{"formula": "ScAl3O6", "sg": "R32", "case": "50% unlike-species pairs, R32 ordering", "xc": "SevenNet-0 (machine-learned potential)", "cell volume per atom [Å^3/atom]": 9.5}
{"formula": "ordered InAs0.5P0.5", "sg": "P3m1", "xc": "DFT-PBEsol", "cell volume per atom [Å^3/atom]": 26.8}
{"formula": "MnFeNi", "sg": "P3m1", "case": "uniaxial strain ∥ [0001]: -0.75%", "xc": "MEAM (force field)", "cell volume per atom [Å^3/atom]": 11.7}
{"formula": "Ti2V2Si3Ge", "sg": "Pm", "case": "-1% uniaxial strain along [010]", "xc": "PET-OMat-S (machine-learned potential)", "cell volume per atom [Å^3/atom]": 14.3}
{"formula": "Pb2SSe", "sg": "R-3m", "xc": "DFT-PBEsol", "cell volume per atom [Å^3/atom]": 27.0}
{"formula": "Si2C3", "sg": "I-4m2", "case": "uniaxial strain ∥ [001]: -2.4%", "xc": "DFT-PBEsol", "cell volume per atom [Å^3/atom]": 9.3}
{"formula": "ZnO", "sg": "P42/mnm", "case": "-0.75% uniaxial strain along [100]", "xc": "PET-OMat-S (machine-learned potential)", "cell volume per atom [Å^3/atom]": 13.0, "experiment": "unstrained ZnO (P63mc): volume 11.90 Å³/atom (293 K, diffraction)"}
{"formula": "ordered AlP0.25Sb0.75", "sg": "Pmm2", "xc": "DFT (LDA)", "cell volume per atom [Å^3/atom]": 26.0}
{"formula": "ZrMo3N4", "sg": "P-3m1", "xc": "PET-MAD-S 1.6 (machine-learned potential)", "cell volume per atom [Å^3/atom]": 10.6}
{"formula": "KLaTi2O6", "sg": "P4/mmm", "xc": "PET-MAD-S 1.6 (machine-learned potential)", "cell volume per atom [Å^3/atom]": 11.9}
{"formula": "gray tin (tin)", "xc": "WC", "cell volume per atom [Å^3/atom]": 34.7, "experiment": "volume 34.19 Å³/atom (diffraction)"}
{"formula": "ordered Zr0.5Ti4.5Ge3", "sg": "Amm2", "case": "P = 3 GPa", "xc": "MACE-MPA-0 (machine-learned potential)", "cell volume per atom [Å^3/atom]": 16.2}